DFT results

OFR2 gives Ti₃Ru (space group Cmcm) (remark: doubtful: it includes the strain energy of another functional's geometry) an energy of formation of -0.36 eV per atom.
HSE06 hybrid DFT gives the (110) surface plane of In₂AlP₃ (space group Cmc2₁) (film 8.0 angstroms in thickness) an ionization potential of 5.99 eV.
MACE-MPA-0 (machine-learned potential) predicts that YAgPb₂S₄ (space group P2/m) has a bulk modulus of 58 GPa.
HSE06 hybrid DFT predicts that the (100) surface of BaCdBiF (space group P4/nmm) (4.6 Å film) has a computed band gap of 0.81 eV.
r2SCAN meta-GGA predicts that CsMnBiCl₆ (space group P312) has a mean electron mass of 1.27 electron masses.
r2SCAN+D3(BJ) predicts that a neutral Se antisite on the S site in TiPt₂S₂Se₄ (space group P3̄m1) (relative to the pure elements, supercell of 36 atoms) has a defect formation energy of 0.30 eV.
DFT-LDA gives substitutional Bi on the S site (site 2 of 7) in Ag₄HgGe₂S₇ (space group Cc) (1 out of 14) (remark: doubtful) a net spin moment of the cell of 0.204 μB and a largest spin moment on one atom of 0.098 μB.
r2SCAN meta-GGA gives Na₂IrO₄ (space group C2/m) a shortest distance between two atoms of 1.832 Å.
TM predicts that MnNiSTe (space group R3m) has a computed band gap of 0.00 eV.
r2SCAN-L predicts that a neutral Al-on-Rh antisite in Ca2RhAl3 (space group P63/mmc) (36-atom cell, from the pure elements) (remark: doubtful: it includes the strain energy of another functional's geometry) has a defect formation energy of 1.25 eV.
PET-MAD-S 1.6 (machine-learned potential) predicts that chalcopyrite silver indium sulfide has a volume of 24.6 Å³ per atom. Experimentally, it has a volume of 24.16 Å³/atom (diffraction).
r2SCAN meta-GGA gives substitutional Ge on the Sb site (site 4 of 4) in In₅GaAs₂Sb₄ (space group Pm) (1 out of 8) a density of states within about 0.4 eV of the Fermi level of 0.477 states/eV per atom.
r2SCAN+D3(BJ)-ATM predicts that the (110) surface plane of Ag₂SiAs₂ (space group I4̄2d) (film 14.4 angstroms in thickness) has an electron affinity of 4.01 eV.
DFT (PBEsol) predicts that a slab model of the (110) surface of CaZnIn₄ (roughly 13 angstroms thick, using the ordered phase's crystallographic axes, outermost calcium atoms replaced by lithium) has a work function of 4.00 eV.
AM05 gives the (110) surface plane of NiAu₄ (space group I4/m) (film 4.5 angstroms in thickness) a surface energy of 1.56 J/m².
r2SCAN+D3(BJ) gives zinc indium selenide (space group P3m1) a volume of 26.1 Å³ per atom. When ZnIn2Se4 (I-4) is measured, the volume is 26.60 Å³/atom (diffraction).